When Ga4Al3P7 in R3m (-1% biaxial strain in the (0001) plane) is calculated with GFN1-xTB (tight binding), the energy relative to the unstrained cell is 2.150 meV/atom and the mean in-plane stress, positive in tension is -1.593 GPa.
We ran LDA on LiBO2 in I-42d (-1.5% uniaxial strain along [001]) and found that its mean electronic relative permittivity is 2.967, its long-wavelength refractive index (mean over directions) is 1.722 and its birefringence (extraordinary less ordinary index) is 0.015.
We ran HSE06 on HfGe4SiN8 in C2/m and found that its theoretical band gap is 2.17 eV.
When KAuO2 in Cmcm (+1% uniaxial strain along [001]) is calculated with PBE, the longest distance from K to its first shell of neighbours is 2.923 Å and the mean transverse strain is -0.279 %.
We ran PBE on La2ScGaO6 in Fm-3m (remark: doubtful) and found that its hole mass (harmonic mean over directions) is 1.054 m_e.
When PdPtNi6 in P4/mmm ([001], [110] shear strain component = +3.38%) is calculated with PBEsol, the mean distance to the nearest neighbour is 2.510 Å, the shortest distance from Ni to its first shell of neighbours is 2.510 Å and the longest distance from Ni to its first shell of neighbours is 2.576 Å.
We ran r2SCAN+D3(BJ) on wurtzite AlN in P63mc (-0.8% uniaxial strain along [11-20]) and found that its electron effective mass is 0.31 electron masses.
When Al3P2As in Imm2 is calculated with PBEsol, the volume is 21.2 Å³ per atom.
When Nb2TiVO8 in Cm (-0.75% strain applied along the [010] axis) is calculated with PBEsol, the magnetic moment is 0.18 μB per atom.
We ran revPBE on spinel ZnSc2O4 ((001)-plane biaxial strain: +2%) and found that its theoretical smallest direct gap is 3.089 eV.
When Te2MoO9 in P4/mmm (at 2.5 GPa) is calculated with PBE, the lattice constant a is 3.810 Å, the lattice constant c is 11.43 Å, the density is 4.956 g/cm³, the mean distance to the nearest neighbour is 1.900 Å, the shortest distance from Te to its first shell of neighbours is 1.905 Å and the longest distance from Te to its first shell of neighbours is 1.921 Å.
When KSbSe2 in P2/c is calculated with PET-MAD-S 1.6 (machine-learned potential) (remark: without LO-TO splitting), the highest zone-center phonon is 218 cm⁻¹.
When NaLaTi2O6 in I-42m ((001)-plane biaxial strain: -1.2%) is calculated with PBEsol, the volume is 11.2 Å³ per atom.
We ran PET-OMAD-S (machine-learned potential) on Ba3HfZr2O9 in Cmmm ((001)-plane biaxial strain: +1%) and found that its energy relative to the unstrained cell is 3.055 meV/atom and its mean in-plane stress, positive in tension is 3.306 GPa.
When SnGe6SeTe6 in Cm is calculated with PBE, the electron effective mass is 0.28 electron masses.
When Al3B3N4As2 in P3m1 (lattice fixed to that of Al3B3N4P2) is calculated with optB88-vdW, the density of states within about 0.4 eV of the Fermi level is 0.126 states/eV per atom.
When cubic BaZrO3 in Pm-3m is calculated with PBE, the electron effective mass is 0.50 electron masses.
When NaMnP in P4/nmm is calculated with MACE-MPA-0 (machine-learned potential), the formation energy is -0.47 eV per atom.
We ran SCAN on a sheet of InGaSSe (+1.5% biaxial strain in its plane) and found that its ionization energy is 6.33 eV.
When AgC6 in P6/mmm is calculated with PBEsol, the density is 3.167 g/cm³, the mean distance to the nearest neighbour is 1.689 Å, the lattice constant a is 4.246 Å and the mean distance from the Ag site to its 12 nearest neighbours is 3.336 Å.
We ran PBE on Mg2ZrTiO6 in P4/mmm and found that its density is 3.747 g/cm³, its mean distance to the nearest neighbour is 2.120 Å, its lattice constant a is 5.604 Å, its lattice constant c is 4.004 Å and its mean distance from the Mg site to its 12 nearest neighbours is 2.812 Å.
When SiGe in Cm is calculated with Tersoff (force field), the volume is 21.3 Å³ per atom.
We ran PBE+D3(BJ) on YTaSe2Te2 in P-6m2 and found that its volume is 26.2 Å³ per atom.
When demicheleite-(I) (BiSI) in Pnma is calculated with HSE06, the theoretical smallest direct gap is 2.469 eV. Experimentally, it has a smallest direct gap of 1.63 eV (room-temperature photoluminescence peak).
When SnGe13 in Cm ((010)-plane biaxial strain: -2%) is calculated with GFN1-xTB (tight binding), the energy relative to the unstrained cell is 7.008 meV/atom and the mean in-plane stress, positive in tension is -2.104 GPa.
When NbVC in P4/nmm is calculated with MACE-MPA-0 (machine-learned potential), the volume is 12.3 Å³ per atom.
When Rb2MgZnF6 in P4/mmm is calculated with PET-MAD-S 1.6+D3(BJ) (machine-learned potential), the bulk modulus is 80 GPa.
When ScRe5Sn2C2 in I4/mmm is calculated with PET-OMat-S (machine-learned potential), the formation energy is 0.25 eV per atom.
When moissanite-6H (SiC) ((0001)-plane biaxial strain: +1%) is calculated with PBEsol, the strain normal to the (0001) plane is -0.206 %.
We ran PBEsol on Au3Ag2Sn in C2/m and found that its volume is 17.9 Å³ per atom.
When NaLiTaVO6 in R3 (+2.4% biaxial strain in the (11-20) plane, other dimensions held) is calculated with LDA (remark: doubtful), the electron effective mass is 1.89 electron masses.
We ran mBJ on Sn2GeSiO8 in Cmm2 and found that its electron effective mass is 0.30 electron masses.